Within PBEsol, Zr4Pd2Bi3Sb3 [Fmm2] is found to have a near-Fermi-level density of states (DOS, window half-width ≈ 0.4 eV) of 0.589 states/eV per atom.

The (101) facet of Mg2Y3Sc intermetallic [No. 123] (7.0 Å slab) was studied in r2SCAN+SOC, where its near-Fermi-level density of states (DOS, window half-width ≈ 0.2 eV) equals 1.470 states/eV per atom.

Mg2CoBr6 (magnesium cobalt bromide) [No. 162] was studied in rev-vdW-DF2, where its mean atomic volume equals 25.7 Å3/atom.

Within HSE06, the (110) facet of HfV2O6 (hafnium vanadium oxide) [No. 12] (6.5 Å slab) is found to have a largest local magnetic moment (spin contribution) of 0.799 μ_B.

The (001) facet of CsAlSe2 (cesium aluminum selenide) [No. 15] (16.6 Å slab) was studied in r2SCAN, where its valence band maximum below the vacuum level equals 5.35 eV.

A neutral S monovacancy (site 3 of 7) in Mg2Zn5S7 (magnesium zinc sulfide) [No. 160] (42-atom supercell, referenced to the pure elements) was studied in PBEsol, where its energy of formation equals 3.93 eV.

Within r2SCAN, Ba substituting for Rb in Rb2NiCl5 [I4mm] (1 in 8) is found to have a net spin magnetization integrated over the cell of 5 μ_B and a largest local magnetic moment (spin contribution) of 1.281 μ_B.

Within HISS, the (010) facet of TlInTiF6 (thallium indium titanium fluoride) [No. 8] (6.0 Å slab) is found to have an electron affinity χ of 2.76 eV.

cation-ordered rock-salt Li3NbO4 was studied in WC (remark: doubtful: it includes the strain energy of another functional's geometry), where its E_form equals -2.49 eV/atom.

A substitutional Mg impurity at the Sc site (site 2 of 2) in Sc2PbZrO6 (scandium lead zirconium oxide) [No. 146] (1 out of 8) was studied in r2SCAN (remark: doubtful: the moment doesn't fit the electron count, so bands are partly filled on this k-mesh), where its net spin magnetization integrated over the cell equals 0.520 μ_B and its largest local magnetic moment (spin contribution) equals 0.037 μ_B.

Within r2SCAN, a (001) surface slab of EuCrO3 (europium chromium oxide) (slab thickness of about 8 Å) (remark: not the ground state) is found to have a total magnetic moment per atom of 1.80 μB/atom.

Mn substituting for Ir in IrO2 [P42/mnm] (1 in 8) was studied in r2SCAN+rVV10, where its near-Fermi-level density of states (DOS, window half-width ≈ 0.4 eV) equals 0.417 states/eV per atom, its degree of spin polarisation around EF equals 5.79 %, its net spin magnetization integrated over the cell equals 1.668 μ_B and its largest local magnetic moment (spin contribution) equals 2.565 μ_B.

Within MACE-MPA-0 (machine-learned potential), La2Rh3Ge (lanthanum rhodium germanide) [No. 194] is found to have an elastic tensor component C44 of 12.78 GPa, a Poisson's ratio (Hill) of 0.390, a polycrystalline longitudinal sound velocity of 4.063 km s⁻¹, a transverse sound velocity vt of the polycrystalline aggregate of 1.726 km s⁻¹ and an elastic Debye temperature θD of 216.2 K.

A sheet of HfSeTe [Pm] (1 layer) was studied in r2SCAN+rVV10+SOC (remark: doubtful: it includes the strain energy of another functional's geometry), where its E_form equals -1.17 eV/atom.

Within DD-r2SCANH, Cl substituting for Se in NaSe [P63/mmc] (1 in 16) (remark: doubtful) is found to have a computed largest energy gap near the Fermi level of 1.263 eV.

A substitutional Cr impurity at the Si site in Ba3SiO5 [No. 140] (1 out of 4) was studied in r2SCAN+rVV10, where its substitutional energy equals 3.45 eV.

The (010) surface of Pb2SnS3 [Pmmn] (6.2 Å film) was studied in LDA (remark: doubtful: it includes the strain energy of another functional's geometry), where its surface energy γ equals 0.54 J/m2.

Within HSE06, a (11-20) surface slab of LaAg2Zn intermetallic (~11 Å thick, indexed on the ordered crystal's axes, outermost Ag replaced by Au) is found to have a workfunction of 3.56 eV.

Within optPBE-vdW, a neutral Al monovacancy (next to 4 Co, 3 Cu and 1 Ru) in RuCo2CuAl4 intermetallic [No. 166] (supercell of 32 atoms) is found to have a near-Fermi-level density of states (DOS, window half-width ≈ 0.4 eV) of 0.554 states/eV per atom.

RuRh4Al5 [P4/mmm] was studied in PET-MAD-S 1.6 (machine-learned potential), where its E_form equals -1.10 eV/atom.

Within HISS, a substitutional Se impurity at the S site in Pd3S4 (palladium sulfide) [No. 227] (1 out of 32) is found to have a near-Fermi-level density of states (DOS, window half-width ≈ 0.4 eV) of 0.162 states/eV per atom.

Within PBEsol, Cr5MnSi2 (chromium manganese silicide) [No. 115] is found to have a near-Fermi-level density of states (DOS, window half-width ≈ 0.4 eV) of 0.764 states/eV per atom.

A 2D sheet of W2Mo3S10 (tungsten molybdenum sulfide) [No. 8] (1 monolayer) was studied in HSE06+D3(BJ), where its valence band maximum below the vacuum level equals 6.28 eV.

A neutral Fe-on-Nb antisite in NbFeCo4 intermetallic [No. 216] (supercell of 24 atoms) was studied in r2SCAN, where its average outward relaxation of the first-neighbor shell around the defect equals -0.035 angstrom and its maximum host-atom displacement Δr_max equals 0.036 angstrom.

Mg6GaAl [P4/mmm] was studied in r2SCAN, where its cell parameter a equals 4.361 angstrom and its c-axis lattice parameter equals 8.584 angstrom.

Within PBEsol, Ba2CuSi2O7 [No. 113] is found to have a mean atomic volume of 15.1 Å3/atom. When it is measured, the volume is 15.19 Å³/atom (diffraction).

A neutral Sb-on-Cd antisite (6-fold site) in Cd2InSbO6 [No. 146] (supercell of 30 atoms) was studied in BLYP, where its computed largest energy gap near the Fermi level equals 0.653 eV and its computed HOMO-LUMO energy gap ΔEHL equals 0.000 eV.

Within PBEsol, the (11-20) facet of Hf2PtNiSi2 (hafnium platinum nickel silicide) [No. 160] (8.3 Å slab) is found to have an electron affinity χ of 3.96 eV.

The (010) facet of BiInSe3 (bismuth indium selenide) [No. 62] (8.2 Å slab) was studied in r2SCAN, where its electron affinity χ equals 4.28 eV.

Within r2SCAN, the (100) surface of SrRhBi [P21/m] (10.9 Å film) is found to have a computed band-gap energy of 0.00 eV.

Within LDA, a 2D sheet of CdAt2 [No. 166] (4-layer) is found to have a valence band maximum below the vacuum level of 5.84 eV.

The (110) surface of Hf2ZrIrN [Cmcm] (12.4 Å film) was studied in r2SCAN+rVV10+SOC, where its near-Fermi-level density of states (DOS, window half-width ≈ 0.2 eV) equals 0.585 states/eV per atom.